First-principles data

infinite-layer CaFeO2 [P4/mmm] by rMS-RPBEl => D(E) averaged from about 0.2 eV below to about 0.2 eV above EF 0.318 states/eV per atom, ⟨vF⟩ 3.601 10⁵ m/s, DOS spin polarization near EF -64.89 %, maximum local spin moment 3.242 μB
CaPdAgSn2 [F222], chemically ordered, F222 by optB88-vdW (remark: doubtful: it includes the strain energy of another functional's geometry) => E_f -0.4 eV atom⁻¹
wurtzite MgSe [P63mc] by WC => directionally averaged hole effective mass (harmonic mean) 0.541 m_e
Y3Al5O12 (yttrium aluminium garnet) [Ia-3d], in the Y3Fe5O12 lattice by HSE06 hybrid DFT => theoretical Eg 6.1 eV; vs measured: unstrained Y3Al5O12 (Ia-3d): band gap = 8.0 eV
Ba2Ag4InSi3 [P-4m2] by HSE03 => D(E) averaged from about 0.2 eV below to about 0.2 eV above EF 0.438 states/eV per atom
TaV3Pt4 [Pmm2] by MS0 => E_f -0.6 eV atom⁻¹
Mo16AgAu [C2/m], +0.8% strain applied along the [100] axis by EAM (force field) => strain energy 0.876 meV per atom, σ (uniaxial, tension positive) 2.172 GPa
SrScIr2Ga2 [P-3m1] by HSEsol => volume 20 A^3/atom
LiGeBiTe3 [P3m1] by GGA-PBEsol => directionally averaged hole effective mass (harmonic mean) 0.291 m_e, G_VRH 22.72 GPa, Young's modulus E in the Hill approximation 56.75 GPa, C11 75.66 GPa, C12 20.60 GPa
Cu4InGaAl2S8 [Amm2], -2% strain applied along the [100] axis by SevenNet-l3i5 (machine-learned potential) => strain energy 2.108 meV per atom, σ (uniaxial, tension positive) -1.716 GPa
ZnHg4S2Se3 [Imm2] by GGA-PBEsol => E_f -0.3 eV atom⁻¹
HfSSe [C2/m], pressurized to 1.5 GPa by B1WC => theoretical min. direct gap 1.445 eV